At the EAM (force field) level, Cu₅Ni₂ (C2/m) (-2% biaxial strain in the (001) plane) shows an energy difference ΔE with respect to the unstrained lattice of 6.214 meV per atom and an average in-plane stress (σxx + σyy)/2 (tensile > 0) of -4.432 GPa. At the DFT (PBE) level, SiSn (Cm) (+2% biaxial strain in the (001) plane, other dimensions held) shows an energy difference ΔE with respect to the unstrained lattice of 8.451 meV per atom and an average in-plane stress (σxx + σyy)/2 (tensile > 0) of 2.310 GPa. At the PET-OMat-S (machine-learned potential) level, GeSn₂N₄ (P2₁/m) shows an E_f of 0.17 eV/atom. According to DFT (PBE), cubic perovskite PbCsI₃ (at 1 GPa) (remark: without LO-TO splitting) has a highest phonon wavenumber at q = 0 (without LO–TO splitting) of 85 cm^-1. At the DFT (PBE) level, KBiO2 (R-3m) shows a frequency of the lowest Γ-point optical mode (negative values denote imaginary frequencies) of -67.72 cm^-1. At the WC level, Ga2TeS (R-3m) shows a volume per atom of 20.9 Å³ per atom. According to optB88-vdW, Nb₂W₂S₃Se₅ (Pm) (remark: doubtful: it includes the strain energy of another functional's geometry) has an E_f of -0.84 eV/atom. At the DFT (PBE) level, ZrSiO₄ (F4̄3m) (on the lattice of GeSiO4) shows a calculated minimum vertical band gap of 5.057 eV. According to SevenNet-l3i5 (machine-learned potential), HfSiO₄ (I4̄m2) (+1.5% biaxial strain in the (001) plane) has a volume per atom of 11.7 Å³ per atom. Experimentally, unstrained HfSiO4 (I41/amd) has a volume of 10.73 Å³/atom (diffraction). At the HSE06@PBE level, KTaF6 (P42/mcm) shows a calculated bandgap of 8.96 eV. At the PET-OMat-S (machine-learned potential) level, ilmenite-type NiMnO₃ (+4.5% uniaxial strain along [1-100]) (remark: not the ground state) shows an energy difference ΔE with respect to the unstrained lattice of 14.32 meV per atom and a σ_uniaxial (tensile > 0) of 10.37 GPa. At the DFT (r2SCAN) level, MoWNbSi₆ (Imm2) (at 4 GPa) shows a lattice parameter a of 3.200 Å, a unit-cell parameter b of 7.894 Å, a unit-cell edge length c of 9.643 Å, a theoretical density of 7.379 g/cm^3, an average nearest-neighbor distance of 2.598 Å and a shortest Nb–X distance (X in the first shell) of 2.640 Å. At the DFT (PBE) level, AlIn₃P₂Sb₂ (R3m) shows a Hill shear modulus of 23.26 GPa, a Hill-averaged Young's modulus of 60.00 GPa, a C11 of 78.86 GPa, a C12 of 33.51 GPa, a C13 of 26.65 GPa and a C33 of 97.32 GPa. At the DFT (PBEsol) level, Cr₃Na₃GeO₈ (P2/m) (+2% uniaxial strain along [010]) shows a longest Cr bond length in the first coordination shell of 2.013 Å and a mean transverse normal strain of -0.420 %. According to DFT (PBEsol), NaI (Fm3̄m) (+1.2% biaxial strain in the (001) plane) has a frequency of the lowest Γ-point optical mode (negative values denote imaginary frequencies) of 106.3 cm^-1, an average high-frequency dielectric constant of 3.450, a long-wavelength refractive index n∞ averaged over polarisation directions of 1.857 and a Δn (ne − no) of 0.000. Experimentally, unstrained NaI (Fm-3m) has an electronic permittivity of 2.93 and a refractive index of 1.85 (298 K, Tl-activated). At the DFT (PBE) level, brownmillerite In₂Sr₂O₅ (remark: doubtful) shows a hole effective mass mh* harmonically averaged over directions of 0.789 m₀.